DFT results

cubic aluminum arsenide, (110) surface plane, 8.0 Å thick film | r2SCAN | ionization energy: 5.66 eV [experimental value: AlAs (F-43m): ionisation energy 6 eV]
tantalum pentoxide (Ta2O5) (Cmmm), neutral vacant oxygen site (site 1 of 3), 28-site supercell | PBEsol (remark: doubtful: the moment doesn't fit the electron count, so bands are partly filled on this k-mesh) | M_tot per cell: 1.189 Bohr magnetons | highest spin moment of any atom: 0.257 Bohr magnetons
IrCoGeSi (P21), (100) surface, 18.4 Å film | r2SCAN | workfunction: 4.60 eV
germanium (Ge) (Ia-3), (110) surface plane, 9.8 Å slab, dangling bonds saturated with H | optB86b-vdW | electron affinity χ: 4.36 eV
shandite-type Rh3Pb2S2, chlorine incorporated on the sulfur sublattice, sublattice concentration 1/8 | PBEsol | energy of substitution: 0.53 eV
wurtzite LiF (P63mc) | r2SCAN | length of lattice vector a: 3.079 Å | c: 4.765 Å
In2NP (P3m1), (11-20) surface plane, 3.8 Å thick film | PBEsol | average nearest-neighbour interatomic distance: 2.155 Å | z_max − z_min of the slab's atomic positions: 3.015 Å | minimum distance between any two atoms: 2.048 Å
In6AlGaP8 (Pm) | PBEsol | calculated band-gap energy: 0.74 eV
HfRe2S3Se3, isolated sheet | PBEsol (remark: doubtful) | electron affinity χ: 4.61 eV
Hf4S5Se3 (Cm), isolated sheet, layer count 1 | rev-vdW-DF2 | formation energy from the elements: -1.51 eV per atom
WGe2 (I4/mmm), (110) surface, 9.4 Å film | PBE (remark: doubtful: it includes the strain energy of another functional's geometry) | surface energy per unit area: 1.61 J/m2
HfZrS4 (P-3m1), neutral sulfur self-interstitial, 36-site supercell | PBE+D3(BJ) | maximum displacement of a host atom from its unrelaxed position: 1.038 Å
TiMn2Sn (Ama2) | PW91 (remark: doubtful: it includes the strain energy of another functional's geometry) | formation energy from the elements: 0.03 eV per atom
CdZn3Se2Te2 (Cmm2) | Stillinger-Weber (force field) | V/N: 26.8 Å3/atom
niobium pentoxide (Nb2O5) (Pmmn) | PBEsol | calculated min. direct gap: 3.053 eV [experimental value: Nb2O5 (orthorhombic, Pbam): band gap 3.5 eV]
strontium sulfite (SrSO3) (P21/m), (010) surface plane, 7.9 Å thick film | vdW-DF2 | surface energy per unit area: 0.79 J/m2
InGa4As5 (R3m), (11-20) surface, 6.1 Å film | PBEsol | electron affinity χ: 4.78 eV
Ti5MoN6 (C2/m), (100) surface plane, 8.9 Å thick film | PBEsol | density of states within about 0.2 eV of the Fermi energy: 0.477 states/eV per atom
wurtzite indium nitride (P63mc), (10-10) surface plane, 6.1 Å thick film | HSE06 | calculated band-gap energy: 1.36 eV [experimental value: bulk InN (wurtzite, P63mc): band gap 0.69 eV (298 K)]
Cs2NF (Imm2) | PBEsol | formation energy from the elements: -0.37 eV per atom
ZnGePAs (R3m), (11-20) surface plane, 5.9 Å thick film | PBEsol | surface energy per unit area: 0.76 J/m2
KO3Br (R3m), barium incorporated on the potassium sublattice, with 25% barium | rSCAN | calculated largest E_g near the Fermi energy: 3.431 eV | calculated HOMO-LUMO energy gap ΔE_HL: 0.000 eV
Y3Sc2InN6 (Pmm2) | PBEsol | length of lattice vector a: 3.328 Å | cell parameter along the b axis: 4.736 Å | c: 9.913 Å
AlIn2Ga5As8 (Cm) | HSE03 (remark: doubtful: it includes the strain energy of another functional's geometry) | enthalpy of mixing ΔH_mix from the Cm end members In3Ga5As8 and Al3Ga5As8: 5.132 meV/atom
Ge2NCl (Pmn21), isolated sheet, layer count 1 | rev-vdW-DF2 | ionization energy: 5.78 eV
β-gallium(II) sulfide, isolated sheet, number of layers: 4 | PBE+D3(BJ) | ionization energy: 5.70 eV [experimental value: GaS (P63/mmc): ionisation energy 6.5 eV (ultraviolet photoemission in ultrahigh vacuum)]
HfTiV2Si8 (Cm) | PBE | V/N: 14.2 Å3/atom
2H-WSSe | r2SCAN+D3(BJ) | calculated band-gap energy: 1.05 eV [experimental value: WSSe (P3m1): optical gap 1.84 eV (film, 1 layer, photoluminescence band centre)]
6R-calcium disilicide (R-3m), (11-20) surface plane, 7.8 Å thick film | PBE | average nearest-neighbour interatomic distance: 2.530 Å | z_max − z_min of the slab's atomic positions: 6.335 Å | minimum distance between any two atoms: 2.286 Å
Ga2AlPAs2 (I-4m2), (100) surface plane, 7.9 Å thick film | PBEsol | ionization energy: 5.20 eV
In3GaSb4 (Amm2) | MACE-MPA-0 (machine-learned potential) | B_0: 43 GPa
GeSiO4 (P21/c) | PBE0@PBE | calculated band-gap energy: 5.59 eV